compound & symmetry & system & method & result & experiment \\
\hline
rhombohedral Sr3NiO4 & R-3c & - & GGA-PBEsol & theoretical energy band gap 0.6 eV & - \\
tetragonal Rh3Pd & I4/mmm & - & GGA-PBEsol & electron-phonon resistivity at 300 K 9 μΩ cm & - \\
monoclinic TeSe2 & C2 & -0.8% uniaxial strain along [010] & r2SCAN+D3(BJ) & theoretical minimum direct band gap 0.896 eV & - \\
orthorhombic ScIn2AlN4 & Amm2 & at 15 GPa & HSE & theoretical minimum direct band gap 2.744 eV & - \\
monoclinic Sc3Se2S2 & C2/m & - & r2SCAN+SOC & mean density of states in a window of roughly ±0.2 eV centred on EF 0.292 states/eV per atom & - \\
monoclinic Sn5SiAs6 & Cm & - & r2SCAN+D3(BJ) & theoretical density 5.474 g/cm3; mean nearest-neighbour distance 2.575 Å; a 16.42 Å; b 3.991 Å; cell length c 10.04 Å; lattice angle β of the conventional cell 99.17 degrees & - \\
tetragonal carbon dioxide & P4_2/mnm & at 6 GPa & DFT-LDA & atomic volume 10 A^3/atom & CO2 (Pa-3) at ambient pressure: volume = 14.82 Å³/atom (150 K, diffraction) \\
cubic LiScNiSi & F-43m & - & GGA-PBEsol & theoretical energy band gap 0.7 eV & - \\